| crystal | symmetry | method | result | observed |
|---|---|---|---|---|
| SnMn3 | #194 | r2SCANh | heat of formation -0.05 eV atom⁻¹ | - |
| tetragonal InTlSe2 | #140 | PBE0 | elastic stiffness constant C33 78.6 GPa; elastic stiffness constant C44 9.9 GPa; elastic stiffness constant C66 10.1 GPa | C33 = 83.54 GPa (single crystal, ultrasonic pulse-echo overlap), C44 = 11.88 GPa (single crystal, ultrasonic pulse-echo overlap), C66 = 11.24 GPa (single crystal, ultrasonic pulse-echo overlap) |